{"compound": "tetragonal ordered Zr2.5Ti0.5Si2", "space_group": "P4/m, #83", "method": "HISS", "calculated VBM–CBM gap [eV]": 0.00}
{"compound": "CsSnTe2S", "space_group": "P1", "method": "LDA", "calculated VBM–CBM gap [eV]": 0.42}
{"compound": "HgTl2F2", "space_group": "I4/mmm", "method": "GW (G₀W₀@r2SCAN)", "calculated VBM–CBM gap [eV]": 2.22}
{"compound": "B2 RuAl", "space_group": "Pm-3m", "method": "revTPSS", "calculated VBM–CBM gap [eV]": 0.00, "expt.": "band gap 0 eV (metallic, no gap)"}
{"compound": "orthorhombic Mn2Fe3", "space_group": "Fmmm, #69", "system": "pressurized to 6 GPa", "method": "HSE06", "remark": "doubtful: it relaxed to a cell whose proportions differ from the given one's by over 8%", "calculated VBM–CBM gap [eV]": 0.00}
{"compound": "tetragonal Ta2Pb", "space_group": "I4/mmm, #139", "method": "HSEsol", "calculated VBM–CBM gap [eV]": 0.00}
{"compound": "tetragonal TiRu", "space_group": "P4/mmm, #123", "method": "HISS", "calculated VBM–CBM gap [eV]": 0.00, "expt.": "TiRu (B2, Pm-3m): band gap 0 eV (a metal, no gap)"}
{"compound": "Sn3PbF4Br4", "space_group": "Cm", "method": "HSE06", "calculated VBM–CBM gap [eV]": 3.03}
{"compound": "tetragonal ordered Mg0.2Cd0.8O", "space_group": "I4/m, #87", "system": "-2% isotropic strain within the (100) plane", "method": "HSE06", "calculated VBM–CBM gap [eV]": 1.27}
{"compound": "rhombohedral Zr3Si3N8", "space_group": "R-3m, #166", "method": "LDA", "calculated VBM–CBM gap [eV]": 0.90}
{"compound": "trigonal GeSi2", "space_group": "P-3m1, #164", "system": "pressurized to 1 GPa", "method": "HSE06", "calculated VBM–CBM gap [eV]": 1.09}
{"compound": "CoIr5", "space_group": "P4/mmm", "method": "HSE06", "calculated VBM–CBM gap [eV]": 0.00}
{"compound": "tetragonal ordered Ga0.6Al0.4N", "space_group": "I-4m2, #119", "system": "pressurized to 6 GPa", "method": "r2SCANh", "calculated VBM–CBM gap [eV]": 3.89, "expt.": "Ga0.6Al0.4N (alloy, wurtzite, P63mc): band gap 4.22 eV (film, 295 K, optical transmission)"}
{"compound": "Mg5ZnO6", "space_group": "P2/m", "method": "HSE06", "calculated VBM–CBM gap [eV]": 5.51}
{"compound": "monoclinic Na2YInO4", "space_group": "P2/m, #10", "system": "using the Na2YBiO4 cell parameters", "method": "WC", "calculated VBM–CBM gap [eV]": 1.86}
{"compound": "defect stannite ZnGa2Se4", "space_group": "I-42m", "method": "HISS+SOC", "calculated VBM–CBM gap [eV]": 2.40, "expt.": "band gap 2.44 eV (defective stannite, single crystal, 0 K, temperature-dependent optical absorption)"}
{"compound": "orthorhombic SrAg2GaAl", "space_group": "Imm2, #44", "method": "LDA", "calculated VBM–CBM gap [eV]": 0.00}
{"compound": "orthorhombic LaMnSi3", "space_group": "Fmm2, #42", "method": "r2SCAN+rVV10", "calculated VBM–CBM gap [eV]": 0.00}
{"compound": "2H-WS2", "space_group": "P63/mmc", "system": "+2% biaxial strain in the (0001) plane", "method": "HSE06+D3(BJ)", "calculated VBM–CBM gap [eV]": 1.20, "expt.": "unstrained WS2 (P63/mmc): band gap 1.35 eV (indirect, bulk)"}
{"compound": "rhombohedral ordered Si0.25Ge0.75", "space_group": "R3m, #160", "system": "-1.5% isotropic strain within the (0001) plane", "method": "r2SCAN50", "calculated VBM–CBM gap [eV]": 2.85}
{"compound": "orthorhombic BaCaSnO4", "space_group": "Cmcm, #63", "method": "HSE06", "calculated VBM–CBM gap [eV]": 4.36}
{"compound": "monoclinic Be2Si2Bi3Sb", "space_group": "C2, #5", "method": "PBEsol", "calculated VBM–CBM gap [eV]": 0.20}
{"compound": "tetragonal Ta2VMo3", "space_group": "P4/mmm, #123", "method": "r²SCAN", "calculated VBM–CBM gap [eV]": 0.00}
{"compound": "monoclinic LaCuSnS3", "space_group": "P21/m, #11", "system": "-2% isotropic strain within the (001) plane", "method": "r2SCANh", "calculated VBM–CBM gap [eV]": 1.97}
{"compound": "LuInGa2N4", "space_group": "P3m1", "method": "r²SCAN", "calculated VBM–CBM gap [eV]": 1.26}
{"compound": "tetragonal CdCuOS", "space_group": "P4/nmm, #129", "system": "-1.5% isotropic strain within the (100) plane", "method": "HSE06", "calculated VBM–CBM gap [eV]": 0.00}
{"compound": "tetragonal ordered AlP0.2Sb0.8", "space_group": "I-4, #82", "method": "EV93", "calculated VBM–CBM gap [eV]": 1.59}
{"compound": "monoclinic Ba3Mg2ZnCu6", "space_group": "C2/m, #12", "method": "HSEsol", "calculated VBM–CBM gap [eV]": 0.00}
{"compound": "tetragonal SrNi2As2", "space_group": "I4/mmm, #139", "system": "+1.5% isotropic strain within the (100) plane", "method": "r²SCAN", "calculated VBM–CBM gap [eV]": 0.00, "expt.": "unstrained SrNi2As2 (I4/mmm): band gap 0 eV (a metal, no gap)"}
{"compound": "CsKNa2S2", "space_group": "P4mm", "method": "r2SCAN0", "calculated VBM–CBM gap [eV]": 4.33}
{"compound": "orthorhombic NiZnGe", "space_group": "Pmmm, #47", "method": "HSE06", "calculated VBM–CBM gap [eV]": 0.00}
{"compound": "monoclinic Ag2B2S3Se", "space_group": "C2, #5", "method": "r²SCAN", "calculated VBM–CBM gap [eV]": 2.17}